Hf2BN (space group Cmcm, orthorhombic) | DFT-r2SCAN | density 12.91 g/cm³ | energy above competing phases 63 meV/atom | cohesive energy 7.27 eV/atom | states at Fermi level 0.24 per eV per atom
spessartine garnet Mn3Al2Si3O12 | r²SCAN+U | volume 9.8 Å³ per atom; vs expt.: volume = 9.79 Å³/atom (261 K, diffraction)
Ti3Al2O (space group P4132, cubic) | DFT-r2SCAN | phonon-limited resistivity at 300 K along the best direction in r2SCAN, with any correction for spin-orbit coupling 105.61 μΩ cm
Nb4MoMn (space group P4/mmm), (101) surface, no spin | DFT-r2SCAN | work function 3.52 eV
Zn2SnGeAs4 (space group I-4) | strained cells' stresses (r²SCAN) | longitudinal modulus, as AMSET was given it 118 GPa
SrRhCd (space group P21/c, monoclinic) | DFT-r2SCAN | density 6.90 g/cm³ | energy above competing phases 13 meV/atom | cohesive energy 3.10 eV/atom | states at Fermi level 0.36 per eV per atom
Cu2MgSnTe4(114) surface (space group I-4, tetragonal) | r²SCAN+rVV10 (remark: may be polar) | surface energy 0.53 J/m²
MgZn3Se4 (space group I-42m, tetragonal) | Boltzmann equation in r²SCAN+rVV10 | share of the lattice thermal conductivity that is tunnelling between modes at 300 K by the Boltzmann equation in r2SCAN 1.02 % | ratio of the best direction's lattice thermal conductivity to the worst's at 300 K by the Boltzmann equation in r2SCAN 1.01 | lattice thermal conductivity in its worst direction at 300 K by the Boltzmann equation in r2SCAN 13.00 W/(m K) | mean width of the phonons, as a share of their frequency, at 300 K by the Boltzmann equation in r2SCAN 0.92 % | mean lattice thermal conductivity at 300 K by the Boltzmann equation in r2SCAN 13.06 W/(m K)
Cu4TiTe4 (space group P-43m) | DFT-r2SCAN | shear modulus 27 GPa | Young's modulus 70 GPa
CaAg2Al3 (space group P6/mmm, hexagonal) | DFT-r2SCAN | formation energy -0.30 eV per atom
Er2CuCd (space group Fm-3m, cubic) | DFT-r2SCAN | volume 22.5 Å³ per atom
BaMg2Ge2 (space group I4/mmm) | phonons alone in r²SCAN, at 300 K | mean free path of electrons at 300 K in r2SCAN 10.8 nm
Sc2Ti2O7 (space group Fd-3m, cubic) | G0W0 from r²SCAN | calculated least direct gap by G0W0 with spin-orbit coupling 4.18 eV | calculated excess of the least direct gap over the band gap by G0W0 with spin-orbit coupling 0.03 eV
Na2Zn2O3 (space group P43212, tetragonal) | DFT-HSE06 | calculated band gap 2.94 eV
Gd2Ni2Cl (space group P-6m2, hexagonal) | r²SCAN+rVV10 | density 7.38 g/cm³ | energy above competing phases 22 meV/atom | cohesive energy 4.88 eV/atom | states at Fermi level 0.81 per eV per atom
Ti4Al5 (space group I4/mmm) | DFT-r2SCAN | density 3.76 g/cm³ | energy above competing phases 65 meV/atom | cohesive energy 4.46 eV/atom | states at Fermi level 0.78 per eV per atom